Crystal; Symmetry; expt.; Functional; Remark; Calculated band gap [eV]
cesium calcium bromide Cs2CaBr4; I4/mmm; -; DD-RSH-CAM with spin-orbit coupling; -; 7.50
cerium scandium oxide Ce3Sc4O12; R3; -; HSE06; -; 3.88
lithium nickel manganese oxide Li3Ni4MnO8; P-1; -; r2SCAN; -; 0.07
strontium beryllium fluoride SrBeF4; I41/a; -; an optimally tuned hybrid with spin-orbit coupling; -; 13.56
potassium zinc bromide K2ZnBr4; P21/m; -; r2SCAN+rVV10; -; 4.27
lithium manganese selenide Li2MnSe2; Ibam; -; r2SCAN+rVV10; -; 2.30
lanthanum aluminum silicide La2Al2Si; Cmcm; -; r2SCAN; -; 0.00
calcium thorium manganese germanide Ca2ThMn4Ge4; I4/mmm; -; r2SCAN; -; 0.00
nickel manganese titanium oxide NiMnTi2O6; P1; -; r2SCAN+U; -; 1.79
BNaS2Ta2; P-3m1; -; r2SCAN; -; 0.00
Na3TmPb2Bi2 intermetallic; Fmmm; -; PBE; 4f levels left out; 0.00
copper cadmium iodide Cu2CdI4; I-42m; -; HSE06; -; 2.65
strontium tin nitride SrSnN2; I-4m2; -; r2SCAN; -; 1.17
V2ReOs2Al intermetallic; P-3m1; -; r2SCAN; -; 0.00
Co2STe; Pmmn; -; r2SCAN+rVV10; -; 0.00
barium zinc arsenide Ba2ZnAs2; Ibam; -; HSEsol; -; 1.09
Cl4H2Zn3; P42/m; -; HSE06; -; 4.88
potassium silver palladium chloride K2AgPdCl6; P4/mnc; -; HSEsol; -; 0.00
monoclinic Cl6Na2Zr; -; -; HSE06; -; 4.90
Li2O3Si; Cmc21; -; DD-r2SCANH; -; 9.78
FeBr3; R-3; -; r2SCAN+U+rVV10; -; 1.72
FeIKO6; P312; -; HSE06; -; 3.13
Ruddlesden-Popper Ba2O4Pb; I4/mmm; band gap 1.7 eV (tetragonal, powder); an optimally tuned hybrid with spin-orbit coupling; -; 2.79
BaHgSn intermetallic; P63mc; -; HSE06; -; 0.00